Calculated properties

At the HSE06 level, Cs4 S6 Si1 Tc1 (space group P1, No. 1) shows a theoretical E_gap of 1.99 eV. At the r²SCAN level, Ag2 Pt3 Se8 (space group C2/m, No. 12) shows a theoretical E_gap of 0.00 eV. At the r2SCAN+U level, Cu3 O4 Ti1 (space group P2_1/c, No. 14) shows a theoretical E_gap of 0.77 eV. Measurements on Cu3 O4 Ti1 (phase not stated) find an optical gap of 2.15 eV (powder, Tauc plot with exponent 1/2, UV-Vis DRS Tauc plot). According to HSE06, Cr(C3H6O)2(SCN)2 (space group P-1, No. 2) has a theoretical E_gap of 2.58 eV. According to r²SCAN, Al2 S4 Yb1 (space group Cccm, No. 66) has a theoretical E_gap of 1.06 eV. According to r²SCAN, Pd3 Sn1 Sr4 (space group Pmm2, No. 25) has a theoretical E_gap of 0.00 eV. According to HSE06, Cu1 F5 Ni1 (space group Immm, No. 71) has a theoretical E_gap of 2.57 eV. According to HSE06, KLi2YCl6 (space group R3) has a theoretical E_gap of 6.63 eV. According to HSE06, La5 P1 Pb3 (space group P6_3/mcm, No. 193) has a theoretical E_gap of 0.00 eV. At the HSE06 level, Ag5PdF8 (space group I-4) shows a theoretical E_gap of 1.06 eV. According to HSE06, SnNbSe2 (space group P63/mmc) has a theoretical E_gap of 0.00 eV. According to HSE06, Cs8ZrMo6O24 (space group C2/m) has a theoretical E_gap of 5.46 eV. According to HSE06, Bi1 Cu2 La3 O8 (space group P4mm, No. 99) has a theoretical E_gap of 1.55 eV. At the GW (G0W0 from r2SCAN) level, Ru1 S1 Sb1 (space group P2_1/c, No. 14) shows a theoretical E_gap of 1.33 eV. At the GW (G0W0 from r2SCAN) level, Ca1 N1 O2 Ta1 (space group Pmc2_1, No. 26) shows a theoretical E_gap of 2.92 eV. As measured, Ca1 N1 O2 Ta1 (alloy, Pnma) has a band gap of 2.44 eV. According to HSE06, Br12 P1 Y7 (space group R-3, No. 148) has a theoretical E_gap of 0.25 eV. At the HSE06 level, Rb4La3YS8 (space group R-3m) shows a theoretical E_gap of 3.36 eV. At the HSE06 level, Ba2 Bi1 La1 O6 (space group P2_1/c, No. 14) shows a theoretical E_gap of 3.54 eV. When Ba2 Bi1 La1 O6 (monoclinic double perovskite, C2/m) is measured, the optical gap is 1.77 eV (powder, diffuse reflectance). According to r²SCAN, As4 Sc3 Ti1 (space group Cmmm, No. 65) has a theoretical E_gap of 0.00 eV. At the HSE06 level, hetaerolite (ZnMn2O4) shows a theoretical E_gap of 2.93 eV. As measured, ZnMn2O4 (I41/amd) has a band gap of 1.7 eV (spinel, p-type). According to HSE06, PaU3S4 (space group R-3m) has a theoretical E_gap of 0.00 eV. At the HSE06 level, Ge1 K2 O6 Po1 (space group R3, No. 146) shows a theoretical E_gap of 2.91 eV. At the r2SCAN+rVV10 level, Cl6 Ir1 K1 Li1 (space group P-31c, No. 163) shows a theoretical E_gap of 0.15 eV. According to HSE06, CaNi2TeO6 (space group R3) has a theoretical E_gap of 3.90 eV. According to r²SCAN, Ir3 Mn1 Zr2 (space group R-3m, No. 166) has a theoretical E_gap of 0.00 eV. According to r²SCAN, Ag2 Mg7 Zn2 (space group Imm2, No. 44) has a theoretical E_gap of 0.00 eV. At the r2SCAN+U+rVV10 level, (NH4)2VOF4·H2O (space group P2_1/c, No. 14) shows a theoretical E_gap of 2.63 eV. At the HSE06 level, Bi1 Ir1 O8 Y2 (space group Cmmm, No. 65) shows a theoretical E_gap of 2.26 eV. At the HSE06 level, Am1 F6 K2 (space group Immm, No. 71) shows a theoretical E_gap of 3.61 eV. According to HSE06, Br2 Eu1 (space group P-3m1, No. 164) has a theoretical E_gap of 3.18 eV. At the r2SCAN+rVV10 level, Te2 W1 (space group P-6m2, No. 187) shows a theoretical E_gap of 1.09 eV. Experimentally, Te2 W1 (Pmn21) has a band gap of 0.07 eV (nanostructure, 1 layer, micro-focus laser ARPES at 30-40 K). According to HSE06, Li2 O7 Os2 Sr1 (space group I4/mmm, No. 139) has a theoretical E_gap of 2.03 eV.